Computed values

| Compound | Symmetry | System | Method | Remark | Result | experiment |
|---|---|---|---|---|---|---|
| AgLu<sub>2</sub>O<sub>2</sub> | I4/mmm, tetragonal | - | DFT (PBEsol) | - | theoretical band gap 0.00 eV | - |
| Hg<sub>4</sub>Mg<sub>2</sub>Se<sub>3</sub>S<sub>3</sub> | P1, triclinic | - | SOGGA | doubtful: the gap is so narrow that the bands may be inverted | mean electron mass 0.05 electron masses | - |
| Ga2Al2N3As | Pmm2 | - | optB88-vdW | - | density of states within about 0.2 eV of the Fermi level 0.107 states/eV per atom | - |
| Sr2ZnO2ClBr | I4mm | - | MACE-MPA-0 (machine-learned potential) | - | bulk modulus 34 GPa | - |
| SiP | P-3m1 | +2% biaxial strain in the (0001) plane, other dimensions held | r²SCAN+D3(BJ) | - | mean distance to the nearest neighbour 2.281 Å; shortest distance from P to its first shell of neighbours 2.281 Å; longest distance from P to its first shell of neighbours 2.281 Å | - |
| CaTiNi2 | P4/mmm | - | DFT (PBEsol) | - | resistivity at 300 K 18.9 μΩ cm | - |
| CdBeSe<sub>2</sub> | P-4m2, tetragonal | - | MACE-MPA-0 (machine-learned potential) | - | volume 23.1 Å³ per atom | - |
| Nb<sub>3</sub>ZrC<sub>2</sub>N<sub>2</sub> | P3m1, trigonal | - | DFT (PBEsol) | - | lowest optical phonon at the zone centre (negative if imaginary) 87.30 cm⁻¹; resistivity from phonons at 300 K (in the basal plane) 40.46 μΩ cm; resistivity from phonons at 300 K (along c) 449.5 μΩ cm; electron-phonon coupling constant λ 0.695; electrons' mean free path at 300 K 2.361 nm | - |
| NaSrSb | F-43m | - | DFT (PBEsol) | - | shear modulus (Hill average) 14.39 GPa; Young's modulus (Hill average) 36.46 GPa; elastic constant C11 47.12 GPa; elastic constant C12 15.60 GPa; elastic constant C44 13.53 GPa | - |
| Ga<sub>3</sub>B<sub>2</sub>As<sub>4</sub>Sb | Cm, monoclinic | - | HSE06 hybrid DFT | - | theoretical band gap 0.63 eV | - |
| MgHg2Te3 | P3m1 | - | DFT (PBEsol) | - | bulk modulus 40 GPa | - |
| BiScBa<sub>2</sub>O<sub>6</sub> | R-3, rhombohedral | - | r2SCAN meta-GGA | doubtful | hole mass (harmonic mean over directions) 1.196 m_e | - |
| AlSrSiP<sub>3</sub> | P2<sub>1</sub>, monoclinic | - | r2SCAN meta-GGA | - | density 2.788 g/cm³; mean distance to the nearest neighbour 2.386 Å; lattice constant a 7.020 Å; lattice constant b 6.299 Å; lattice constant c 7.219 Å; β of the conventional cell 118.5 ° | - |
| MnNa<sub>3</sub>H<sub>6</sub> | R-3, rhombohedral | (11-20) in-plane biaxial strain of -3.6% | DFT (PBEsol) | without LO-TO splitting | top optical phonon 1849 cm⁻¹ | - |
| TiNb2CN2 | I4mm | - | r2SCAN meta-GGA | - | lattice constant a 3.100 Å; lattice constant c 13.18 Å; density 7.176 g/cm³; mean distance to the nearest neighbour 2.144 Å | - |
| K3H2F | P-3m1 | - | r²SCAN+D3(BJ) | - | theoretical band gap 3.99 eV | - |
| Ta2AlCo5 | C222 | +2.4% uniaxial strain along [100] | DFT (PBEsol) | - | lowest optical phonon at the zone centre (negative if imaginary) 84.45 cm⁻¹ | - |
| PdNiPt<sub>2</sub>Si<sub>2</sub> | P-4m2, tetragonal | - | r2SCAN meta-GGA | - | volume 13.6 Å³ per atom | - |
| IrRuMoO<sub>6</sub> | P3m1, trigonal | +1% biaxial (0001) strain at constant perpendicular cell length | HSE06 hybrid DFT | - | net moment 0.21 μB per atom | - |
| In2TeS4 | C2/m | -2.25% biaxial strain in the (001) plane | HSE06+D3 | - | lowest optical phonon at the zone centre (negative if imaginary) -87.22 cm⁻¹ | - |
| Pb3Ge2SeTe4 | R3m | - | DFT (PBEsol) | - | hole mass (harmonic mean over directions) 0.082 m_e | - |
| AgSb<sub>3</sub>S<sub>6</sub> | C2/m, monoclinic | - | HSE06 hybrid DFT | - | theoretical band gap 0.43 eV | - |
| Zn<sub>5</sub>CdS<sub>4</sub>Se<sub>2</sub> | P3m1, trigonal | - | optB86b-vdW | doubtful: it includes the strain energy of another functional's geometry | energy of formation -0.77 eV per atom | - |
| Mn<sub>3</sub>Ti<sub>5</sub>Ge<sub>4</sub> | C2/m, monoclinic | - | r2SCAN meta-GGA | doubtful | density of states within about 0.4 eV of the Fermi level 0.681 states/eV per atom; spin polarisation near the Fermi level -8.35 %; highest zone-centre vibration of the computed cell 325.8 cm⁻¹; largest spin moment on one atom 3.024 μB | - |
| HfSnO4 | Cmmm | - | HSE06+BSE | - | refractive index at 589 nm with excitons 2.075 | - |
| SnTi<sub>3</sub> | Pm-3m, cubic | (001) in-plane biaxial strain of -1.6% | HSE06 hybrid DFT | - | density of states within about 0.2 eV of the Fermi level 0.766 states/eV per atom; mean Fermi velocity 2.627 10⁵ m/s; energy relative to the unstrained cell 2.437 meV/atom; mean in-plane stress, positive in tension -1.810 GPa | - |
| FeLaSi<sub>3</sub> | I4mm, tetragonal | - | WC | - | volume 16.7 Å³ per atom | - |
| YNbO4 | C2/m | - | DD-PBE0 | - | theoretical smallest direct gap 6.206 eV | YNbO4 (C2/c): optical gap = 4.3 eV (luminescence excitation spectrum) |
| Ba2LaRuO6 | P-1 | -0.5% biaxial strain in the (100) plane | TASK | not the ground state | largest spin moment on one atom 2.172 μB | unstrained Ba2LaRuO6 (P-1): ordered moment = 1.96 μB (powder, for Ru, neutron diffraction) |
| Au<sub>2</sub>BrI | P-42<sub>1</sub>m, tetragonal | - | HSE06+D3(BJ) | doubtful: the k-points may have missed a band edge, or a crossing of bands | theoretical band gap 2.67 eV | - |
| RuMo<sub>2</sub>Ti | Immm, orthorhombic | - | HSE06 hybrid DFT | - | volume 14.9 Å³ per atom | - |
| SnCd<sub>2</sub>SiAs<sub>4</sub> | I-42m, tetragonal | - | DFT-LDA | - | volume 25.2 Å³ per atom | - |